DFT results

Within an optimally tuned hybrid with spin-orbit coupling, Mg2CdS3 (Fdd2) is found to have a theoretical band gap of 4.46 eV.

Y3RuGe3 (C2/m) was studied in r²SCAN, where its cell volume per atom equals 21.2 Å³ per atom.

Within r²SCAN, tetragonal double perovskite barium yttrium tantalate is found to have a self-trapped hole level depth of 1.63 eV and an E_ST (hole) of 0.49 eV.

A (331)-oriented surface of In4AsP3 (P-43m) was studied in r²SCAN (remark: may be polar), where its surface energy γ equals 0.85 J m⁻².

Within a learned potential, on slabs that it relaxed and DFT didn't, ZnIn2SnO6 (R3) is found to have a Wulff-averaged surface energy from slabs optimized by a machine learning interatomic potential without DFT relaxation of 1.56 J m⁻², a surface area share of the dominant form in the equilibrium morphology (slabs relaxed by ML potential, not DFT) of 24 %, a Wulff shape flatness (MLIP-relaxed slabs, no DFT relaxation) of 1.18, a Wulff shape elongation (MLIP-relaxed slabs, no DFT relaxation) of 1 and a Wulff shape sphericity (MLIP-relaxed slabs, no DFT relaxation) of 0.957.

Pd3P2S8 (palladium thiophosphate) (P-3m1) was studied in HSE06+D3, where its theoretical band gap equals 2.60 eV. Experiment gives it a band gap of 2.0 eV (trigonal layered kagome, single crystal, optical transmittance).

A (001)-oriented surface of BaCu2O2 (I41/amd) was studied in r2SCAN+rVV10, where its surface energy γ equals 0.95 J m⁻².

Within r²SCAN, a (10-10)-oriented surface of C14 Laves phase UNi2 is found to have a surface energy γ of 1.81 J m⁻².